r²SCAN predicts that the (101) surface of Fe5Co6Al (Immm) has an electron work function of 4.4 eV.
anisotropic Eliashberg theory in r²SCAN gives niobium indium carbide MAX phase (No. 194) a r2SCAN superconducting critical temperature from the anisotropic Eliashberg equations of 0.4 K. In experiments on it, the superconducting temperature is 7.5 K.
Boltzmann equation in r²SCAN+U predicts that calcium manganese oxide (Ca2Mn3O8) (No. 12) (temperature: 300) (remark: without scattering by spins) has an orientation-averaged phonon thermal conductivity at room temperature from r²SCAN+U Boltzmann transport calculations of 17.45 W/m·K, a smallest eigenvalue of the κ_lat tensor (r2SCAN+U, T = 300 K) of 12.49 W/m·K and a lattice thermal conductivity anisotropy κ_max/κ_min at room temperature (r2SCAN+U) of 1.7.
HSE predicts that berlinite AlPO4 (P3121) has a ΔHf of -2.8 eV per atom. As measured, it has a formation enthalpy of -1734 kJ/mol (298.15 K, HF solution calorimetry of Juza et al.).
r²SCAN predicts that Ti3Mo3B4 (Amm2) has a shear modulus μ of 194 GPa and a modulus of elasticity in tension of 463 GPa.
r²SCAN gives orthorhombic calcium metagermanate perovskite a shear modulus μ of 116 GPa and a modulus of elasticity in tension of 292 GPa. In the lab, it shows a shear modulus of 109 GPa (perovskite, isotropic aggregate).
a thermal average over PBEsol's bands (fitted to HSE06's, with spin-orbit coupling) gives calcium mercury oxide (CaHgO2) (No. 166) an electron conductivity effective mass (HSE06) of 0.671 m_0.
G0W0@PBEsol gives scandium thallium nitride (Sc3TlN) (No. 221) (start: PBEsol) a PBEsol+G0W0 quasiparticle lifetime of electrons 2 eV above the Fermi level of 3.0 fs, an electron IMFP at 2 eV from PBEsol-based G0W0 of 0.8 nm, a quasihole lifetime at 2 eV from one-shot GW on top of PBEsol of 5.8 fs, a hot-hole inelastic scattering length at 2 eV by G0W0 starting from PBEsol of 1.9 nm and an electron IMFP at 5 eV from PBEsol-based G0W0 of 0.3 nm.
phonons at Γ and the response to a field (r²SCAN) predicts that half-Heusler TiPdSn has a low-frequency dielectric constant used as input to AMSET of 27.4 and an effective polar phonon energy of 30 meV.
r²SCAN gives the (110) surface of Ga7AlO12 (P-1) a VBM depth below vacuum of 7.2 eV.
Boltzmann equation in r²SCAN predicts that titanium(IV) carbonate (No. 205) (temperature: 300) has a Tr(κL)/3 (r2SCAN, T = 300 K) of 1.35 W/m·K, a lowest principal lattice thermal conductivity at room temperature from the phonon Boltzmann equation with r2SCAN force constants of 1.35 W/m·K, a ratio of κL in the most conductive direction to that in the least conductive at room temperature (Boltzmann transport, r²SCAN) of 1.00, a mean phonon Γ/ω at room temperature (r2SCAN BTE) of 6.66 % and a relative coherence contribution to the lattice thermal conductivity at room temperature (BTE, r2SCAN) of 46.75 %.
r²SCAN predicts that lanthanum titanium nitride (La3Ti2N6) (No. 139) has a r2SCAN λ⟨ω²⟩ with spin-orbit correction where applied of 387 meV² and a logarithmic average phonon frequency ω_log in r2SCAN, including any spin-orbit correction of 25.9 meV.
r²SCAN gives L12 LuPd3 a compression modulus of 149 GPa.
r²SCAN predicts that calcium platinum silicide (Ca2Pt8Si) (No. 38) has a compression modulus of 166 GPa.
r²SCAN, harmonic predicts that lanthanum gadolinium oxide (La2GdO3) (No. 164) has a max. phonon freq. (r2SCAN) of 371 cm⁻¹, a lowest r2SCAN vibrational frequency among modes that double the unit cell (negative for an imaginary mode) of 56 cm⁻¹, a ratio of upper to lower edge energy of the lowest-energy phonon gap with the r2SCAN meta-GGA (taken as 1 if gapless) of 1.58 and a harmonic vibrational heat capacity per unit volume at 298 K calculated with r2SCAN of 2.287 MJ/(m³·K).
r²SCAN gives scandium iron carbide (Sc3FeC4) (No. 71) a largest local moment of 2.26 μ_B, a saturation magnetic polarisation Js of 0.06 T, a magnitude of the spin polarization at the Fermi level of 4 % and a min(E_non-FM) − EFM of -42 meV per magnetic atom.
r²SCAN predicts that lead tin oxide (PbSnO4) (No. 82) has a ρ of 5.10 g/cm³, an energy relative to competing phases of 433 meV per atom and a cohesion energy of 3.89 eV per atom.
r²SCAN+rVV10 predicts that molybdenum ditelluride (No. 160) has a r2SCAN-BTE phonon thermal conductivity at room temperature, maximised over all directions of 25.87 W/m·K.
r²SCAN predicts that CdIn4Sb4Se (R3m) has a ρ of 5.54 g/cm³, an energy relative to competing phases of 19 meV per atom, a cohesion energy of 2.66 eV per atom and a N(EF) of 0.00 per eV per atom.
r²SCAN predicts that barium rhenium nitride (BaReN3) (No. 15) has a ρ of 6.44 g/cm³, an energy relative to competing phases of 20 meV per atom and a cohesion energy of 5.42 eV per atom.
r²SCAN gives Sc11Ru4 (Fm-3m) a second-largest principal plasma energy ħω_p as a fraction of the largest of 1, a planar-surface αs of 48 %, a luminous transmittance in daylight (200 nm film) of 0.00 %, a negative of the ratio of the real to the imaginary part of the permittivity at 555 nm of 0.00, a R at 555 nm of 51 % and a 555 nm reflectivity contrast between light polarizations of 0 points.
r²SCAN gives zinc orthoarsenite (No. 14) a ΔHf of -1.5 eV per atom.
r²SCAN gives an intermetallic Sc6Ni2Pd(111) slab (No. 71) (no spin) an electron work function of 3.6 eV.
r²SCAN+rVV10 predicts that Dion–Jacobson layered perovskite CsLaNb2O7 has a mean atomic volume of 15 A^3/atom. In experiments on it, the volume is 15.49 Å³/atom (296 K, diffraction).
strained cells' stresses (r²SCAN+rVV10) gives CsTe4Se2 (No. 1) a longitudinal elastic modulus (AMSET input) of 23 GPa.
a photodiode's simulation (drift-diffusion, with HSE06's gap and AMSET on r²SCAN's bands) gives MgB9N (No. 166) (remark: for evenly absorbed light, since the calculation absorbs none) a photodetector bandwidth of 9.15 GHz and a saturation current density J_sat of 3778.5 A/cm².
r²SCAN+rVV10, for the best-conducting or the mean polarisation gives intermetallic RbRhBi3 (No. 11) (remark: above a zero of ε1 at 1.53 eV that is too damped to count) a lowest plasmon energy for the most conductive or the average polarisation of 10.58 eV.
r²SCAN predicts that a CaAl2As2O7(11-20) slab (No. 155) has a specific surface energy of 0.8 J/m^2.
r²SCAN with independent particles and HSE06's gap, where absorption reaches 1 per μm predicts that scandium molybdenum oxide (ScMoO4) (No. 2) has a threshold energy hν for an absorption coefficient of 1 per micron of 1.92 eV.
Boltzmann equation in r²SCAN gives gallium aluminum phosphide (GaAl2P3) (No. 44) (temperature: 300) a Tr(κL)/3 (r2SCAN, T = 300 K) of 45.7 W/m·K, a lowest principal lattice thermal conductivity at room temperature from the phonon Boltzmann equation with r2SCAN force constants of 41.02 W/m·K, a ratio of κL in the most conductive direction to that in the least conductive at room temperature (Boltzmann transport, r²SCAN) of 1.31, a mean phonon Γ/ω at room temperature (r2SCAN BTE) of 0.40 % and a relative coherence contribution to the lattice thermal conductivity at room temperature (BTE, r2SCAN) of 0.22 %.
r²SCAN+rVV10 gives the (10-12) surface of In2Sb4S9 (P-3c1) (remark: perhaps lowered by a distortion) a specific surface energy of 0.3 J/m^2.
r²SCAN, harmonic predicts that calcium mercury zinc sulfide (Ca2HgZnS4) (No. 121) (element: Zn) has a lowest optical phonon frequency ω_opt(Γ) in r2SCAN (< 0 if imaginary) of 39 cm⁻¹, a highest Γ-point phonon frequency without LO-TO splitting (r2SCAN) of 296 cm⁻¹, a lowest r2SCAN vibrational frequency among modes that double the unit cell (negative for an imaginary mode) of 20 cm⁻¹, a frequency of the most unstable phonon mode from r2SCAN (negative, or 0 if all modes are stable) of 0 cm⁻¹, a max. phonon freq. (r2SCAN) of 353 cm⁻¹ and a mean vibrational frequency from the r²SCAN functional of 181 cm⁻¹.